At the DFT (r2SCAN) level, Hf3ZrO8 (P-4m2) shows a mass density of 7.41 g cm⁻³, an energy relative to competing phases of 37 meV per atom and a cohesive energy of the solid of 7.71 eV atom⁻¹.
At the DFT (r2SCAN) level, tetragonal La2CoO4 (I4/mmm) shows a total magnetic moment per atom of 0.00 μ_B/atom.
At the r2SCAN+U level, CaLaMnFeO6 (Pc) shows a total magnetic moment per atom of 0.80 μ_B/atom.
According to an optimally tuned hybrid (PBE-based), BiGaO3 (Pcca) has an optimally tuned αSR of 22.8 % and a spatial spread of the Wannier orbital on which the hybrid functional is tuned of 1.05 Å².
At the r2SCAN+rVV10 level, Ta2S (P4/nmm) (spin polarization neglected) shows an enthalpy of formation of -0.70 eV atom⁻¹.
At the r2SCAN+rVV10 level, a SrGa2B2O7(001) slab (Cmcm) shows an E_surf of 1.38 J m-2.
At the r2SCAN+rVV10 level, MnPdTe4 (C2/m) shows a maximum local moment m_max of 3.70 Bohr magnetons, a spontaneous magnetization of 0.00 T, an abs(P(EF)) of 0.00 % and an E(lowest non-FM order) − E(FM) of -7 meV per magnetic atom.
According to r2SCAN+U, Ca3Co16VO32 (P1) has a G-modulus of 61 GPa and a Young's modulus of elasticity of 154 GPa.
According to DFT (r2SCAN), Au8Zn2Sb (R-3c) has a mass density of 15.49 g cm⁻³, an energy relative to competing phases of 65 meV per atom, a cohesive energy of the solid of 3.01 eV atom⁻¹ and an electronic density of states at the Fermi level N(EF) of 0.24 per eV per atom.
At the DFT (r2SCAN) level, CaHf4N5 (I4/m) shows a mass density of 11.47 g cm⁻³, an energy relative to competing phases of 44 meV per atom, a cohesive energy of the solid of 6.99 eV atom⁻¹ and an electronic density of states at the Fermi level N(EF) of 0.23 per eV per atom.
At the r2SCAN+rVV10 level, a neutral Te vacancy in BaY2Te4 (Pnma) shows a M_tot(with vacancy) − M_tot(pristine) of 1.02 Bohr magnetons.
According to DFT (r2SCAN), a Ta4ZnB(001) slab (P4/mcc) has an E_surf of 2.80 J m-2.
According to DFT (r2SCAN), Tl2Zr3S6 (C2/m) has a total magnetic moment per atom of 0.00 μ_B/atom.
According to DFT (r2SCAN), TaNiGe (Pnma) has an average formation energy E_f for a vacancy set of 1.33 eV.
According to DFT (r2SCAN), Sc2MgCu3 (P4/mmm) has an enthalpy of formation of -0.20 eV atom⁻¹.
Experiment gives GaAs (F-43m) a cohesive energy of 3.26 eV per atom. Experiment gives GaAs (zincblende, F-43m) a density of 5.317 g/cm³ (300 K). According to r2SCAN+rVV10, wurtzite GaAs (P63mc) has a mass density of 5.33 g cm⁻³, an energy relative to competing phases of 12 meV per atom and a cohesive energy of the solid of 3.47 eV atom⁻¹.
According to DFT (r2SCAN), CaMg4Zn (P63/mmc) has a volume of 23.4 A^3/atom.
At the DFT (r2SCAN) level, a FeCoB(131) slab (Fmmm) shows a vacuum work function of 4.94 eV.
At the hybrid DFT (HSE06) level, Al2Te4O11 (P21/c) shows a high-frequency dielectric constant ε∞ of 3.64, a frequency of the softest optical mode at the Brillouin-zone center of -31 cm⁻¹ and a maximum phonon frequency ω_max at Γ (with NAC) of 889 cm⁻¹.
According to DFT (r2SCAN), Ti3Si2 (P4/mbm) has a G-modulus of 112 GPa and a Young's modulus of elasticity of 270 GPa.
According to RPA, on RPBE's structures, the (111) surface of Rh2Ge (Fm-3m) (sites: 2) has a CO adsorption energy E_ads calculated within the random-phase approximation (RPA) of -1.35 eV.
According to r2SCAN+rVV10, MgZn4Te5 (P3m1) has a mass density of 5.24 g cm⁻³, an energy relative to competing phases of 17 meV per atom and a cohesive energy of the solid of 2.70 eV atom⁻¹.
At the DFT (r2SCAN) level, Sn7MoO16 (P-1) shows a mass density of 7.44 g cm⁻³, an energy relative to competing phases of 130 meV per atom, a cohesive energy of the solid of 4.85 eV atom⁻¹ and an electronic density of states at the Fermi level N(EF) of 0.01 per eV per atom.
According to DFT (r2SCAN), Y3Ru (Pnma) has a total magnetic moment per atom of 0.00 μ_B/atom.
According to DFT (r2SCAN), Y3InN (Cmcm) has an enthalpy of formation of -1.07 eV atom⁻¹.
According to DFT (r2SCAN), Ta3Mo (Immm) has a bulk modulus B0 of 218 GPa.
In experiments on Mn4Si7 (P-4c2), the volume is 12.12 Å³/atom (diffraction). At the DFT (r2SCAN) level, Mn4Si7 (P-4c2) shows a volume of 11.7 A^3/atom.
At the RPBE level, a Ti2ZnN MAX phase(10-10) slab shows a RPBE adsorption energy of O of -2.46 eV.
According to DFT (r2SCAN), Rb2TiO(P2O7) (Pnma) has a mass density of 3.07 g cm⁻³, an energy relative to competing phases of 33 meV per atom and a cohesive energy of the solid of 5.40 eV atom⁻¹.
At the r2SCAN+rVV10 level, Au8Sn3 (C2/m) shows a bulk modulus B0 of 108 GPa.
At the RPBE level, a chalcopyrite cadmium tin arsenide(110) slab (I-42d) (remark: relaxed again to a volume 12% larger than its try's) shows a RPBE adsorption energy of H of 0.05 eV.
At the DFT (r2SCAN) level, Sc3Hf2Si4 (Pnma) shows a calculated band gap Eg of 0.00 eV.